crystal, symmetry, system, method, remark, highest phonon wavenumber at q = 0 (without LO–TO splitting) [cm^-1], experiment
CN2NbV2, Imm2, -, GGA-PBEsol, without LO-TO splitting, 740, -
CrGaV2O8, C2/m, -, r²SCAN, without LO-TO splitting, 947, -
FeS, P4/nmm, -, HSE06+D3(BJ), without LO-TO splitting, 461, -
ordered NbAs0.25P0.75, Pmm2, -, r²SCAN, without LO-TO splitting, 384, -
AlFe2, I4/mcm, -, r²SCAN, without LO-TO splitting, 545, -
BiBrSe, P6_3mc, -, vdW-DF3-opt1, without LO-TO splitting, 188, "BiBrSe (Pnma): highest zone-centre phonon 180 cm⁻¹ (film, Raman)"
MgCoGe, P4/nmm, +0.75% biaxial strain in the (001) plane, GGA-PBEsol, without LO-TO splitting, 295, -
As4MgSn2Zn, I-4, "+2% biaxial strain in the (100) plane, other dimensions held", GGA-PBEsol, without LO-TO splitting, 283, -
BiNiY, P6_3/mmc, -, HSE06, without LO-TO splitting, 201, -
Cr3N, P6_322, -, PET-OMat-S (machine-learned potential), without LO-TO splitting, 645, -
AgGa2LiS4, I-4, -, GGA-PBEsol, without LO-TO splitting, 369, -
AsPdY, F-43m, -, LDA, without LO-TO splitting, 196, -
rhombohedral BaBiO3, -, +3.38% shear strain between [1-100] and [0001], r²SCAN, "doubtful: the cells may differ in a second way, such as a distortion that only some of them made, so their differences needn't come from the stated change; without LO-TO splitting", 515, "unstrained BaBiO3 (monoclinic distorted perovskite, C2/m): highest zone-centre phonon 570 cm⁻¹ (Raman scattering)"
O8Ti3W, Immm, -, SevenNet-l3i5 (machine-learned potential), without LO-TO splitting, 679, -
Fr4Na4SeTe3, I4mm, +3% uniaxial strain along [110], PET-MAD-S 1.6 (machine-learned potential), without LO-TO splitting, 183, -
Li2PbSSe2, Cmc2_1, -, PET-OMAD-S (machine-learned potential), without LO-TO splitting, 353, -
Ag3Ba2LiY2, I4mm, -1.5% uniaxial strain along [001], MACE-MPA-0 (machine-learned potential), without LO-TO splitting, 279, -
Cd2RaSb2, P-3m1, -, r²SCAN, without LO-TO splitting, 131, -
In3Rh2, P-3m1, at 4 GPa, HSE06, without LO-TO splitting, 209, -
Bi2GaInS2, Cm, +1.12% shear strain between [001] and [010], HSE06+D3(BJ), without LO-TO splitting, 298, -
Y3InN, Pm-3m, +1.5% biaxial strain in the (001) plane, PET-OMat-S (machine-learned potential), without LO-TO splitting, 412, -
GeO, I4/m, -, rVV10, without LO-TO splitting, 558, -
Li3CuCl4, I-42m, -, r²SCAN, without LO-TO splitting, 381, -
Al2Ga4NSb5, P3m1, -, SevenNet-0 (machine-learned potential), without LO-TO splitting, 585, -
Zr2VB4, Immm, "+2.4% biaxial strain in the (001) plane, other dimensions held", GGA-PBEsol, without LO-TO splitting, 854, -
CrMn2Ta2Ti, C2/m, on the lattice of Ta2CrMn2Co, GGA-PBEsol, without LO-TO splitting, 467, -
SeTe2Zn3, Pmm2, -, r²SCAN, without LO-TO splitting, 216, -
ordered Sn0.1Ge0.3Si0.6, Imm2, +1.5% biaxial strain in the (100) plane, GGA-PBEsol, without LO-TO splitting, 458, -
Ca2Mg2Au4AlGa, C222, -3% biaxial strain in the (010) plane, GGA-PBEsol, without LO-TO splitting, 349, -
Ag3Co2Ti3, P-62m, on the lattice of Ti3Co2Cu3, r²SCAN, without LO-TO splitting, 314, -
ordered Rb2S0.5Se0.5, P4/mmm, -0.5% biaxial strain in the (001) plane, r²SCAN, without LO-TO splitting, 161, -
Au3Ba2Ga, Pmm2, -, HSE06, without LO-TO splitting, 167, -